DFT results

HSE03 predicts that the AlP$_3$Si(001) surface (space group Pnma) (6.1 Å thin film) has a computed smallest direct gap of 1.909 eV.
PBEsol predicts that GaPd$_2$SbTi$_2$ (space group I$\bar{4}$2d) has a computed smallest direct gap of 0.577 eV.
rev-vdW-DF2 predicts that the AsGaInN(010) surface (space group Cm) (5.5 Å thin film) has a computed smallest direct gap of 0.383 eV.
HSE06@PBE predicts that cubic AsB has a computed smallest direct gap of 4.090 eV. When it is measured, the smallest direct gap is 4.12 eV (zinc blende, 300 K, spectroscopic ellipsometry).
HSEsol predicts that the (110) surface of GaNbO4 (space group I41md) (9.3 Å film) has a computed smallest direct gap of 4.091 eV.
EV93 predicts that a sheet of IrSF (space group P3m1) (1 layer) has a computed smallest direct gap of 2.417 eV.
HSE06 gives the AsO$_6$PbV(11$\bar{2}$0) surface (space group P312) (7.5 Å thin film) a computed smallest direct gap of 3.220 eV.
HSE06 predicts that the (001) surface of CaSn2Te3 (space group Immm) (13.4 Å film) has a computed smallest direct gap of 0.651 eV.